Calculated properties

With HSE06, we obtain for trigonal In3PAs2 [P3m1, No. 156] a theoretical minimum direct band gap of 0.717 eV. In the lab, In3PAs2 (alloy, F-43m) shows a band gap of 0.7 eV (0 K, transmission edge and photoluminescence).